DFT results

At the HSE06 level, K4Fe2O5 (P21/c) shows a calculated least direct gap of 4.20 eV.

According to HSE06, BeAg₂GeSe₄ (I4̄) has a calculated least direct gap of 1.69 eV.

At the HSE06 level, Cu2CdSnTeSe3 (Cm) shows a calculated least direct gap of 0.58 eV.

According to r²SCANh, Ta₂Ra₂O₇ (Cmcm) has a calculated least direct gap of 4.29 eV, a calculated band gap with spin-orbit coupling of 4.15 eV, a density of 9.25 g/cm³ and an energy above competing phases of 32 meV/atom.

According to HSE06, PbGeTe₂ (Pm) has a calculated least direct gap of 1.20 eV.

According to HSE06, ScBiO₄ (P2/c) has a calculated least direct gap of 2.61 eV and a calculated band gap with spin-orbit coupling of 2.63 eV.

According to HSE06, CdZn3Se4 (P-43m) has a calculated least direct gap of 2.10 eV. Experimentally, CdZn3Se4 (alloy, F-43m) has a band gap of 2.46 eV (film, 15 K, photoluminescence).

According to HSE06, 1T-HfSe₂ (P3̄m1) has a calculated least direct gap of 2.24 eV. Experiment gives HfSe2 (P-3m1) a smallest direct gap of 2.02 eV (1T, reflectivity).

At the HSE06 level, InSmS₃ (Pnma) (remark: 4f levels left out) shows a calculated least direct gap of 1.90 eV and a calculated band gap with spin-orbit coupling of 1.66 eV.

According to HSE06, Sr₂BaO₃ (P3̄m1) has a calculated least direct gap of 4.17 eV, a calculated band gap with spin-orbit coupling of 4.12 eV, a density of 5.42 g/cm³ and an energy above competing phases of 20 meV/atom.

According to HSE06, SnMgCu₂Te₄ (I4̄2m) has a calculated least direct gap of 0.93 eV.

According to HSE06, Zr₃Sr₄O₁₀ (Fmm2) has a calculated least direct gap of 5.19 eV.

According to r²SCAN+U, Li4Ni3Ti5O16 (P2/m) has a calculated least direct gap of 0.29 eV.

According to HSE06, AgNdOS (P4/nmm) (remark: 4f levels left out) has a calculated least direct gap of 2.24 eV.

At the HSE06 level, Zn₃CdS₄ (P4̄3m) shows a calculated least direct gap of 2.99 eV. Experiment gives Cd0.25Zn0.75S (alloy, P63mc) a band gap of 3.2 eV (film, optical absorption).

According to HSE06, CaCdSe2 (P-4m2) has a calculated least direct gap of 2.65 eV and a calculated band gap with spin-orbit coupling of 2.45 eV.